- yttrium orthochromite (YCrO3) (R-3c), -1.5% biaxial strain in the (0001) plane: DFT-PBE volume 10.9 Å³/atom
- Ca1 O4 Zn3 (Amm2), -2% biaxial strain in the (010) plane: rigid-ion Morse (force field) volume 13.5 Å³/atom
- N6 Nb1 Zr5 (P-3m1): DFT-r2SCAN volume 11.8 Å³/atom
- delta-AuSn (P63/mmc): DFT-PBE volume 23.9 Å³/atom; vs experimental value: volume 22.35 Å³/atom (diffraction)
- layered perovskite Sr2VO4: DFT-PBE volume 13.3 Å³/atom; vs experimental value: volume 13.22 Å³/atom (diffraction)
- A15-type V3Ge, -4.5% biaxial strain in the (001) plane: DFT (LDA) volume 12.1 Å³/atom; vs experimental value: unstrained V3Ge (Pm-3n): volume 13.65 Å³/atom (diffraction)
- In8 S2 Se3 Te3 (Pm): PBE+D3(BJ) volume 30.8 Å³/atom
- TaV6Sn6 (P6/mmm): DFT-PBE volume 18.1 Å³/atom
- Na4 O3 Sn1 (Cc): PBEsol+D3(BJ) volume 15.9 Å³/atom
- B4NP3 (R3m): PET-MAD-S 1.6 (machine-learned potential) volume 10.3 Å³/atom
- 3C-carborundum (F-43m): RPBE volume 10.6 Å³/atom; vs experimental value: volume 10.35 Å³/atom (diffraction)
- Nb1 O8 Ta2 Ti1 (Cmmm): PET-OMat-S (machine-learned potential) volume 11.8 Å³/atom
- Ti3CN2 (Immm): PET-OMat-S (machine-learned potential) volume 9.8 Å³/atom
- Cd2 Mg1 S3 (P3m1): r²SCAN+D4 volume 24.2 Å³/atom
- O4 Ti1 V1 (I-4m2), +2.4% biaxial strain in the (001) plane: PET-OMat-S (machine-learned potential) volume 11.8 Å³/atom
- lithium bismuthate (LiBiO3) (R-3c), at 2.5 GPa: DFT-r2SCAN volume 11.6 Å³/atom
- In3GaTe2Se2 (P3m1), -3% uniaxial strain along [1-100]: r²SCAN+rVV10 volume 30.8 Å³/atom
- C1 Mg1 Se1 Sn1 (R3m): RPBE volume 23.3 Å³/atom
- Hg2AsF (R3m): PET-MAD-S 1.6 (machine-learned potential) volume 25.0 Å³/atom
- Al1 Ga1 O6 Sc2 (Cm), -0.75% uniaxial strain along [100]: SevenNet-0 (machine-learned potential) volume 11.2 Å³/atom
- Si1 Sn1 (P-3m1): DFT (LDA) volume 26.3 Å³/atom
- Mg1 O4 Sc2 (R3m), at 5 GPa: SevenNet-l3i5 (machine-learned potential) volume 12.1 Å³/atom
- cubic perovskite yttrium monoaluminate, at 2.5 GPa: DFT-r2SCAN volume 9.9 Å³/atom; vs experimental value: YAlO3 (P63/mmc) at ambient pressure: volume 12.34 Å³/atom (diffraction)
- epsilon-titanium(II) hydride, -0.5% biaxial strain in the (110) plane: DFT-PBEsol volume 6.9 Å³/atom; vs experimental value: unstrained TiH2 (I4/mmm): volume 7.25 Å³/atom (diffraction)
- Ca1 In2 Te4 (I-4): AM05 volume 35.3 Å³/atom
- InAlSb2 (P3m1): r²SCAN+D3(BJ) volume 31.8 Å³/atom
- Al2 S1 Se1 (P-6m2), -2.25% biaxial strain in the (0001) plane: vdW-DF volume 24.7 Å³/atom
- cubic cadmium(II) sulfide (F-43m): DFT-r2SCAN volume 25.3 Å³/atom; vs experimental value: volume 24.81 Å³/atom (diffraction)
- RuFe2Pd (P4/mmm), at 4 GPa: DFT-PBEsol (remark: doubtful) volume 12.7 Å³/atom
- Co1 Ni1 Si4 (R-3m), -2.4% uniaxial strain along [0001]: GFN1-xTB (tight binding) volume 14.1 Å³/atom
- Al2 Ir1 Rh1 (P4/mmm): DFT (LDA) volume 13.0 Å³/atom
- Ni1 Ru1 Si4 (P4/mmm): DFT-PBEsol volume 13.9 Å³/atom